Computed values

With MGGAC, we obtain for Al4AuNiSr2 (Amm2) a D(E) averaged from about 0.2 eV below to about 0.2 eV above E_F of 0.425 states/eV per atom. With BEEF-vdW, we obtain for K4Ca4AsP3 (P-1) (remark: doubtful: it includes the strain energy of another functional's geometry) a relative energy vs. I4mm ordering of -0.157 meV/atom. With HSE06+D3, we obtain for GeF4 (C2/c) (+3% biaxial strain in the (010) plane, other dimensions held) a theoretical minimum direct band gap of 8.393 eV, a strain-induced change in total energy of -0.305 meV/atom and an average in-plane normal stress (+ tensile, − compressive) of 0.512 GPa. Calculations on CoMn3Ni4 (P4/mmm) (ε_biax = -1.5% in the (001) plane) with TASK yield a net spin moment of 1.90 Bohr magnetons per atom. Calculations on chalcopyrite AgGaS2 (I-42d) (-0.8% biaxial strain in the (110) plane) with r²SCAN yield a theoretical minimum direct band gap of 1.573 eV. Experimentally, unstrained AgGaS2 (I-42d) has a band gap of 2.7 eV. Calculations on As2Ba3OZn (P4/mmm) with GGA-PBEsol yield an absorption edge at α = 10 μm⁻¹ of 1.656 eV, a reflectivity R(λ = 589 nm) of 26.76 %, a real refractive index (589 nm) of 2.978, an absorption index k at 589 nm of 0.663, a real refractive index (193 nm) of 1.261 and an absorption index k at 193 nm of 1.607. Calculations on zircon-type GdO4V with GGA-PBEsol (remark: doubtful) yield a harmonic mean of the directional hole effective masses of 5.370 m_0. Calculations on AsGaO3 (R3m) with GGA-PBEsol yield a lowest ω_opt(Γ) (< 0 if imaginary) of 187.2 cm^-1, a mean high-frequency relative permittivity of 4.204, a direction-averaged n(0) of 2.050 and an optical anisotropy Δn (n_e − n_o) of -0.064. Calculations on GeO4Zr (Pmmm) with rigid-ion Morse (force field) yield a V/N of 11.2 Å³/atom. Experimentally, GeO4Zr (I41/a) has a volume of 10.41 Å³/atom (diffraction). Calculations on AsCoSc2 (Amm2) (ε_biax = +2.4% in the (010) plane) with HSE yield a D(E) averaged from about 0.2 eV below to about 0.2 eV above E_F of 0.033 states/eV per atom, a strain-induced change in total energy of 14.92 meV/atom and an average in-plane normal stress (+ tensile, − compressive) of 5.615 GPa. Calculations on tetragonal CaO3Ti perovskite (uniaxial strain ε = +2.4% along [100]) with PET-OMAD-S (machine-learned potential) yield a strain-induced change in total energy of 4.504 meV/atom and a stress along the uniaxial loading direction (positive for tension) of 5.400 GPa. Calculations on B2 AsU with GGA-PBEsol yield a stiffness matrix element C12 of 76.37 GPa, a stiffness matrix element C44 of 22.45 GPa, a largest local magnetic moment (spin contribution) of 2.171 μB, a ν (Hill average) of 0.370, a longitudinal sound velocity v_l (polycrystalline) of 3.473 km s⁻¹ and a transverse elastic wave velocity in the polycrystal of 1.578 km s⁻¹. In experiments on AsU (phase not stated), the ordered moment is 1.89 μB (for U, 78 K, neutron diffraction). Calculations on CsCl-type CoSi (spin polarization neglected) with HSE (remark: doubtful: it includes the strain energy of another functional's geometry) yield a total energy with respect to the ferromagnetically initialised solution of 486.7 meV per Co atom. Calculations on CmO2 (Fm-3m) with PBEsol+U yield a V/N of 13.4 Å³/atom. Calculations on O6ScY3 (R3) (uniaxial strain ε = -0.8% along [0001]) with r²SCAN yield a strain-induced change in total energy of 0.403 meV/atom and a stress along the uniaxial loading direction (positive for tension) of -1.177 GPa. With r²SCAN+D3(BJ), we obtain for N9Sb (R-3) (P = 2 GPa) a V/N of 13.0 Å³/atom. With TASK, we obtain for AlGaP2Se4Te4 (P1) (uniaxial strain ε = +0.5% along [100]) a conduction-band effective mass of 0.72 m_0. With r²SCAN, we obtain for Br5Cs2STa (I4mm) a formation energy per atom of -1.68 eV per atom. Calculations on BCTa4 (P4/mbm) with r²SCAN+rVV10 yield a D(E) averaged from about 0.4 eV below to about 0.4 eV above E_F of 0.427 states/eV per atom. Calculations on AgFLaSb (P4/nmm) (uniaxial strain ε = -1% along [001]) with HSEsol (remark: doubtful: the gap is so narrow that the bands may be crossed or inverted) yield a theoretical minimum direct band gap of 0.201 eV. With PBEsol+DMFT, we obtain for Co4Fe3Si (I41/amd) a largest lasting magnetic moment of any d shell in the paramagnetic regime of 2.479 μB and a largest instantaneous d-shell magnetic moment of 2.709 μB. With LDA (VWN), we obtain for Ti7Te (Fm-3m) a D(E) averaged from about 0.2 eV below to about 0.2 eV above E_F of 1.419 states/eV per atom. With r²SCAN+D3(BJ), we obtain for C18H10Cl2O2S2 (P-1) (P = 1.5 GPa) a longest C–neighbour distance in the first coordination sphere of 1.487 angstrom and a relative change in volume ΔV/V_0 of -8.184 %. With SevenNet-0 (machine-learned potential), we obtain for Au8Ni3 (C2/m) a V/N of 16.3 Å³/atom. With SCAN, we obtain for PdS (P63/mmc) (remark: doubtful) a ⟨v_F⟩ of 3.691 10⁵ m/s. Calculations on InO3Sb (Pnma) with GGA-PBEsol yield a conduction-band effective mass of 0.62 m_0. Calculations on ordered In0.5Al0.5S (C2/c) with SevenNet-l3i5 (machine-learned potential) (remark: doubtful: it relaxed to a cell whose proportions differ from the given one's by over 8%; without LO-TO splitting) yield a top zone-centre optical mode of 470 cm^-1. Calculations on NNb2S (P63/mmc) with GGA-PBEsol yield a bulk modulus B of 170 GPa. With HSE, we obtain for YScAl2N4 (I-4m2) a theoretical bandgap of 2.12 eV. Calculations on CuV2Se4 (C2/m) with r²SCAN+rVV10 (remark: doubtful: it includes the strain energy of another functional's geometry) yield a formation energy per atom of -0.68 eV per atom. Calculations on F6HgNi (R-3) with GGA-PBEsol yield a bulk modulus B of 34 GPa. With PET-OMat-S+D3(BJ) (machine-learned potential), we obtain for BrH2La (R-3m) a V/N of 18.1 Å³/atom.